Computed values

r2SCAN meta-GGA gives BaPtSi3 (I4mm) a bulk modulus of 96 GPa.

r²SCAN+U predicts that Mn2GeO4 (Fd-3m) has a bulk modulus of 173 GPa. In the lab, Mn2GeO4 (olivine, Pnma) shows a bulk modulus of 123 GPa (powder, 300 K, high-pressure synchrotron x-ray diffraction).

r2SCAN meta-GGA predicts that AgAsSe (Pnma) has a bulk modulus of 48 GPa.

r2SCAN meta-GGA gives NbWSi4 (P4/mmm) a bulk modulus of 206 GPa.

r²SCAN+rVV10 predicts that TaAs (P-6m2) has a bulk modulus of 189 GPa.

r2SCAN meta-GGA predicts that VTc6C (R-3) has a bulk modulus of 301 GPa.

r2SCAN meta-GGA gives La3AuIn2Se8 (I-42d) a bulk modulus of 46 GPa.

r²SCAN+U predicts that SrBiFeTiO6 (R3) has a bulk modulus of 122 GPa.

r²SCAN+rVV10 gives Pt3Zn2Te (I4/mmm) a bulk modulus of 94 GPa.

r²SCAN+rVV10 predicts that NH4In4IBr4 (P-4) has a bulk modulus of 18 GPa.

r²SCAN+rVV10 predicts that Sr3MgO (Pm-3m) has a bulk modulus of 35 GPa.

r²SCAN+U gives Mg13Ni10O24 (P-1) a bulk modulus of 175 GPa.